* TiVW4N6 (Pm), neutral C interstitial, 24-atom cell, from the pure elements: hybrid DFT (HSE06) (remark: doubtful: it includes the strain energy of another functional's geometry) formation energy 5.2 eV
* Au2 Bi2 Ge1 (P1̄, no. 2), (110)-oriented surface, film thickness 7.7 Å: DFT (LDA) WF 4.2 eV
* La3 Mg1 Zn4 (R3̄m, no. 166), (101̄0)-oriented surface, film thickness 4.4 Å: hybrid DFT (HSE06) (remark: doubtful) D(E) averaged from about 0.2 eV below to about 0.2 eV above E_F 0.843 states/eV per atom
* Ba1 Ga2 Pd2 Y1 (P3̄m1, no. 164): hybrid DFT (HSE06) D(E) averaged from about 0.2 eV below to about 0.2 eV above E_F 0.624 states/eV per atom
* Cd1 Ge1 O4 Zn1 (Cmcm, no. 63): r2SCAN0 computed widest band gap in the vicinity of the Fermi level 4.335 eV, computed HOMO-LUMO gap 4.335 eV
* Al1 Ta6 W5 (Immm, no. 71): r2SCAN+rVV10 D(E) averaged from about 0.4 eV below to about 0.4 eV above E_F 0.655 states/eV per atom
* PdTe4 (Pmna), P substituting for Te (4-fold site), 1 in 32: r2SCAN+D3(BJ) lattice constant a 7.319 Å, b lattice parameter 7.067 Å, c-axis lattice parameter 5.377 Å, mean distance between the dopant and its 4 nearest neighbours 2.563 Å, volumetric strain based on volume per atom -0.585 %
* Co2NiAl (P4/mmm), neutral Co-on-Ni antisite, 32-atom cell: AM05 D(E) averaged from about 0.4 eV below to about 0.4 eV above E_F 1.268 states/eV per atom, spin polarization around the Fermi energy -58.31 %, net spin magnetization integrated over the cell 22.51 Bohr magnetons, largest on-site spin moment 1.245 Bohr magnetons
* B1 Co2 (I4/mcm, no. 140): PBEsol+SOC D(E) averaged from about 0.4 eV below to about 0.4 eV above E_F 1.057 states/eV per atom, largest on-site spin moment 0.982 Bohr magnetons, maximum absolute local orbital moment 0.036 Bohr magnetons [measured: ordered moment = 0.8 μB (tetragonal CuAl2-type, for Co)]
* Ag1 Cd2 Ga1 S4 (Pmn2₁, no. 31), O incorporated on the S sublattice (OS) (site 3 of 3), 1 in every 16 substituted: hybrid DFT (HSE06) (remark: doubtful: the result may have an error that comes from the set-up or the analysis) mean distance between the dopant and its 4 nearest neighbours 2.408 Å
* Ca1 Nb1 Rh2 (P4/mmm, no. 123): rev-vdW-DF2 computed band-gap energy 0.0 eV
* La6CN2 (P-1), (110) surface, 9.2 Å film: DFT (PBEsol) surface energy γ 0.8 J m⁻²